Compound & Space group & Case & Method & Average volume per atom [Å3/atom] & lab value \\
\hline
HfWTi$_2$O$_8$ & P$\bar{4}$m2 & (110) biaxial strain, ε = +1% & CHGNet 0.3.0 (machine-learned potential) & 13.0 & - \\
D022 tantalum trialuminide & I4/mmm & - & DFT (LDA) & 15.3 & volume = 15.75 Å³/atom (293 K, diffraction) \\
Sc2YN3 & P-3m1 & - & DFT (r2SCAN) & 12.5 & - \\
lithium formate monohydrate (LiCH$_3$O$_3$) & - & - & r2SCAN+rVV10 & 9.2 & - \\